Calculated properties

With RPBE, we obtain for MgBeSi2P4 [I-4] (compare: mixture) a volume in RPBE of 19.40 Å³ per atom and a formation energy in RPBE of -0.354 eV per atom.
With RPBE, we obtain for AuIn2 [Fm-3m] (compare: elements) a volume in RPBE of 25.97 Å³ per atom and a formation energy in RPBE of -0.239 eV per atom. As measured, AuIn2 (Fm-3m) has a volume of 22.91 Å³/atom (diffraction) and a formation enthalpy of -18 kcal/mol, or -0.26 eV/atom (298.15 K).
Calculations on C15 LaPt2 [Fd-3m] (compare: mixture) with RPBE yield a volume in RPBE of 20.70 Å³ per atom and a formation energy in RPBE of -1.060 eV per atom. As measured, it has a volume of 19.63 Å³/atom (diffraction).